First-principles data

anosovite-type tantalum(V) nitride by PBEsol → mean atomic volume 12.7 Å³ per atom; vs expt.: volume 12.82 Å³/atom (diffraction)
Li3As (lithium arsenide) [P63/mmc, #194] by MS2 → mean atomic volume 15.8 Å³ per atom; vs expt.: volume 16.27 Å³/atom (diffraction)
FePtNi [P3m1, #156], +1.6% biaxial strain in the (11-20) plane by PBEsol → mean atomic volume 12.8 Å³ per atom
RbCoRe2O8 [P-3m1, #164] by PBE+U → mean atomic volume 18.8 Å³ per atom
MgZn5O6 [P3m1, #156] by r2SCAN → mean atomic volume 11.8 Å³ per atom
K2HI [P4/mmm, #123], at 1 GPa by PBEsol → mean atomic volume 28.3 Å³ per atom
wurtzite InP [P63mc] by PBE → mean atomic volume 26.5 Å³ per atom; vs expt.: InP (F-43m): volume 25.03 Å³/atom (diffraction)
white tin (tin) by GFN1-xTB (tight binding) → mean atomic volume 22.2 Å³ per atom; vs expt.: volume 27.05 Å³/atom (diffraction)